First-principles data

According to rev-vdW-DF2, nevskite (bismuth monoselenide) has a volume of 30 Å³ per atom. In the lab, BiSe (Fm-3m) shows a volume of 26.87 Å³/atom (diffraction).